{"formula": "AgH₃Li", "sg": "R3c, rhombohedral", "xc": "DFT (PBE)", "D_calc [g/cm³]": 4.082, "average nearest-neighbor distance [Å]": 1.918, "cell length a [Å]": 4.996, "unit-cell edge length c [Å]": 13.31, "mean distance between the H site and its first-shell neighbors [Å]": 1.858}
{"formula": "Ba2TiSnO6", "sg": "Pmm2", "xc": "DFT (PBE)", "cell length a [Å]": 4.110, "lattice parameter b [Å]": 8.165, "unit-cell edge length c [Å]": 4.195, "D_calc [g/cm³]": 6.336, "average nearest-neighbor distance [Å]": 2.155, "distance from barium to the closest atom in its first coordination shell [Å]": 2.845}
{"formula": "cubic O₃Re", "case": "at 10 GPa", "xc": "revPBE", "remark": "doubtful", "electronic density of states near the Fermi level (within about 0.2 eV) [states/eV per atom]": 0.213}
{"formula": "ordered Al₀.₇₅In₀.₂₅As", "sg": "P4̄3m, cubic", "xc": "PBE+D3", "lowest zone-center optical phonon frequency (negative if imaginary) [cm-1]": 66.29}
{"formula": "In5P2Sb3", "sg": "I-4m2", "xc": "DFT-LDA", "cell volume per atom [Å3/atom]": 30}
{"formula": "Al₇As₅PSb", "sg": "R3m, rhombohedral", "xc": "DFT (PBEsol)", "remark": "doubtful: the gap is so narrow that the bands may be inverted", "electron effective mass [mₑ]": 0.33}
{"formula": "ordered SnS₁.₅Se₀.₅", "sg": "Ima2, orthorhombic", "case": "-0.5% equibiaxial strain in (001)", "xc": "DFT (PBE)", "elastic strain energy [meV/atom]": 0.434, "mean in-plane normal stress in the tension-positive convention [GPa]": -0.407}
{"formula": "Bi₂O₂Se", "sg": "I4/mmm, tetragonal", "xc": "r²SCAN+D4", "calculated Eg^dir [eV]": 1.670}
{"formula": "SiSn", "sg": "P63mc", "xc": "DFT-LDA", "cell volume per atom [Å3/atom]": 26}
{"formula": "ordered Mg₀.₅Zn₀.₅O", "sg": "P3m1, trigonal", "case": "-3.6% equibiaxial strain in (0001)", "xc": "AM05", "electron effective mass [mₑ]": 0.27}
{"formula": "cubic KO₃Ta", "case": "uniaxially strained by -4.5% along [111]", "xc": "HSE06@PBE", "calculated Eg^dir [eV]": 4.203, "lab value": "unstrained KO3Ta (Pm-3m): smallest direct gap 4.15 eV (295 K, spectroscopic ellipsometry)"}
{"formula": "MnS₂Zn", "sg": "Cm, monoclinic", "case": "+2% equibiaxial strain in (010)", "xc": "DFT (PBEsol)", "largest Zn–ligand distance in the first coordination shell [Å]": 2.353, "out-of-plane strain ε⊥ for the (010) orientation [%]": -1.744}